Calculations on hafnium triselenide in P21/m with HSE06+D3(BJ) yield a calculated energy band gap of 0.67 eV. Experimentally, it has an optical gap of 1.02 eV (ZrSe3 type, diffuse reflectance spectroscopy). With DFT-HSE06, we obtain for beta-tellurium(VI) oxide (at p = 2 GPa) a calculated energy band gap of 3.04 eV. Measurements on TeO3 (VF3-type rhombohedral (phase I, beta-TeO3), R-3c) at ambient pressure find a band gap of 3.25 eV (powder).